First-principles data

Crystal  Symmetry  System  Functional  Remark  Result  experimental value
AgCu$_2$In  F$\bar{4}$3m  at p = 8 GPa  DFT (LDA)  -  N(E) within ~0.2 eV of E$_F$ 0.259 states/eV per atom; Fermi velocity averaged over the Fermi surface 13.06 10⁵ m/s  -
CuO  P4$_2$/mmc  -  DFT (PBEsol)  -  formation enthalpy -0.65 eV atom⁻¹  CuO (C2/c): formation enthalpy -37.1 kcal/mol (298 K)
rock salt SZn  Fm$\bar{3}$m  -  DFT (PBE)  -  volume 16.7 Å3/atom  SZn (16-layer polytype, P63mc): volume 19.78 Å³/atom (diffraction)
Br$_6$CaLaNa  P312  -  PET-MAD-S 1.6 (machine-learned potential)  -  stiffness matrix element C44 15.21 GPa  -
zinc blende AlP  -  under biaxial strain of +0.8% in the (001) plane  PBEsol+D3(BJ)  -  conduction-band effective mass 0.32 m_e  -
Ag$_4$CuNiSn$_2$  Pm  under biaxial strain of +1.6% in the (100) plane  DFT (PBE)  -  a-axis length 5.135 Å; cell length b 4.682 Å; cell length c 5.921 Å; D$_{calc}$ 9.236 g/cm3; mean nearest-neighbour distance 2.766 Å; minimum distance from Ni to its nearest neighbors 2.705 Å  -
Fe$_2$SeTe  P4mm  under biaxial strain of -1.2% in the (001) plane  rev-vdW-DF2  -  a-axis length 3.521 Å; cell length c 6.166 Å; D$_{calc}$ 6.912 g/cm3; mean nearest-neighbour distance 2.429 Å; minimum distance from Fe to its nearest neighbors 2.385 Å; longest Fe bond length in the first coordination shell 2.562 Å  -
tetragonal rutile O$_2$Sn  -  -  DFT (LDA)  doubtful  stiffness matrix element C12 180.1 GPa  C12 177.2 GPa (cassiterite (rutile structure), 298 K)